First-principles data

ordered LaPd₂In₀.₅Al₀.₅(101̄0) slab (P3̄m1), 11.7 Å thick film | WC | calculated energy gap: 0.00 eV
GaAl2AsSb2 (Cm), (010) surface, 6.4 Å film | HSE06 | calculated energy gap: 0.62 eV
ZrHgS₂ (C2/c) | HSE06 | calculated energy gap: 0.00 eV
Ag₂PdCoF₆(110) slab (P1̄), 12.8 Å thick film | r2SCAN | calculated energy gap: 0.00 eV
Ti₆Bi₂N, film, in (0001) orientation,, thickness t ≈ 14 Å (ordered-cell indices), Sb substitution at the outermost Bi sites | BEEF-vdW | calculated energy gap: 0.00 eV
Sn2MnTe4 (C2/m) | HSEsol | calculated energy gap: 0.00 eV
Mg5Zn (P4/mmm), (110) surface, 11.2 Å film | HSE06 | calculated energy gap: 0.00 eV
Pd₄Al (P2₁3) | PBEsol | calculated energy gap: 0.00 eV
Pb₄O₂SBr₂ (C2/m), two-dimensional crystal, 2L | HSE12+SOC | calculated energy gap: 2.52 eV
Zn6S2TeSe3 (P1) | PBEsol | calculated energy gap: 1.33 eV
MnFe₃PtPd, film, in (110) orientation,, thickness t ≈ 8 Å (ordered-cell indices), Ti substitution at the outermost Mn sites | PBEsol (remark: doubtful) | calculated energy gap: 0.00 eV
Hf2ZnN, (11-20) film, about 10 Å thick (on the ordered crystal's own axes) | PBEsol | calculated energy gap: 0.00 eV
Nb₂WSi₂(100) slab (P4/mbm), 9.8 Å thick film | HISS+SOC | calculated energy gap: 0.00 eV
Ba₂Ag(101̄0) slab (P3̄m1), 12.3 Å thick film | r2SCAN | calculated energy gap: 0.00 eV
Ru₂Rh₃Pt₄(100) slab (C2/m), 16.4 Å thick film | HSE06 | calculated energy gap: 0.00 eV
Cu₂SnSSe₂(110) slab (Cmc2₁), 11.8 Å thick film | optPBE-vdW | calculated energy gap: 0.25 eV
Ti₅TaSb₂ (P4̄m2) | PBEsol | calculated energy gap: 0.00 eV
AgHgPS₄ (I4̄) | mBJ | calculated energy gap: 2.36 eV; vs observed: AgHgPS4 (Pc): band gap = 2.63 eV (optical band gap)
InSnI₃ (C2/m) | r²SCAN-L | calculated energy gap: 1.80 eV
In₂AlNP₂(010) slab (Imm2), 3.9 Å thick film | HISS | calculated energy gap: 1.66 eV
CoPTe(010) slab (Pca2₁), 17.4 Å thick film | GW (G0W0 from PBE) | calculated energy gap: 0.79 eV
VCdI4 (C2/m), sheet, 1 layer | r²SCAN+D3(BJ) | calculated energy gap: 1.40 eV
BaSI(010) slab (C2/m), 6.4 Å thick film | HSE06 | calculated energy gap: 3.23 eV
Zr₂TaSiC₄(112̄0) slab (P3m1), 5.1 Å thick film | HSE06 | calculated energy gap: 0.00 eV
Hf₃Zr₃RuS (P1) | HSE06 | calculated energy gap: 0.00 eV
Nb₅V(110) slab (C2/m), 9.2 Å thick film | HSE06 | calculated energy gap: 0.00 eV
ordered Cs₀.₅Rb₀.₅BrF(100) slab (I4mm), 8.3 Å thick film | r2SCAN | calculated energy gap: 1.82 eV
TaMoS3Se (Pmc21) | LDA | calculated energy gap: 0.00 eV
CuSn₂As₃ (Cc) | r2SCAN | calculated energy gap: 0.00 eV
Ba₃MgGe₂(010) slab (Ibam), 7.7 Å thick film | HSE06 | calculated energy gap: 0.26 eV
ScRu₂Bi, film, in (110) orientation,, about 9 Å thick, with osmium in place of the outermost ruthenium | WC | calculated energy gap: 0.00 eV
Sc₂AgGa₂(010) slab (C2/m), 8.5 Å thick film | r2SCAN | calculated energy gap: 0.00 eV